{"formula": "Tl2ZrCl4IBr", "sg": "Cm", "case": "+1.5% biaxial strain in the (001) plane", "xc": "vdW-DF3-opt1", "volume per atom [Å³/atom]": 30.2}
{"formula": "TiAu4", "sg": "I4/m", "case": "-1.5% uniaxial strain along [100]", "xc": "r2SCAN meta-GGA", "volume per atom [Å³/atom]": 16.9}
{"formula": "CoNiCu", "sg": "I4mm, no. 107", "xc": "r2SCAN meta-GGA", "volume per atom [Å³/atom]": 10.9}
{"formula": "Y2BiO2", "sg": "I4/mmm", "case": "+4.5% uniaxial strain along [100]", "xc": "mBEEF", "volume per atom [Å³/atom]": 20.6}
{"formula": "ordered AgFeSe0.5Te1.5", "sg": "C2, no. 5", "xc": "r2SCAN meta-GGA", "remark": "not the ground state", "volume per atom [Å³/atom]": 28.4}
{"formula": "PtNiSi", "sg": "F-43m", "xc": "GGA-PBEsol", "volume per atom [Å³/atom]": 13.7}
{"formula": "wurtzite AlSb", "sg": "P63mc, no. 186", "case": "+1.5% biaxial strain in the (0001) plane", "experiment": "unstrained AlSb (F-43m): volume = 28.86 Å³/atom (diffraction)", "xc": "rSCAN", "volume per atom [Å³/atom]": 30.1}
{"formula": "PtP2", "sg": "C2/c", "experiment": "PtP2 (Pa-3): volume = 15.40 Å³/atom (diffraction)", "xc": "GGA-PBEsol", "volume per atom [Å³/atom]": 16.5}